Simulation summary

When La2Au4CdGe [R-3m, No. 166] is calculated with DFT-PBEsol, the ΔEf is -0.60 eV atom⁻¹.
When MnAl2O4 spinel (under biaxial strain of -1.6% in the (001) plane) is calculated with rigid-ion Morse (force field), the E(ε) − E(0) is 2.567 meV per atom and the mean in-plane normal stress in the tension-positive convention is -2.721 GPa.
When InPb4Te5 [I4/mmm, No. 139] (uniaxially strained by -2% along [100]) is calculated with DFT-r2SCAN, the mean atomic volume is 33.8 A^3/atom.
When ordered Sn0.1Ge0.9 [R3m, No. 160] (uniaxially strained by -1.2% along [1-100]) is calculated with SevenNet-0 (machine-learned potential), the mean atomic volume is 24.9 A^3/atom.
When scheelite-type KTcO4 (at a pressure of 3 GPa) is calculated with DFT-PBE, the mean atomic volume is 16.3 A^3/atom. In the lab, KTcO4 (I41/a) at ambient pressure shows a volume of 16.99 Å³/atom (diffraction).
We ran PET-OMat-S (machine-learned potential) on ordered Zr0.5Ti0.5C [Pmmn, No. 59] and found that its B0 is 224 GPa.
We ran DFT-r2SCAN on MnFeNi6 [Fm-3m, No. 225] and found that its net spin moment is 1.37 Bohr magnetons per atom.
When Ta2VC3 [P-6, No. 174] is calculated with vdW-DF-cx, the lowest optical-branch frequency at the BZ center (negative for an imaginary mode) is 115.3 cm^-1.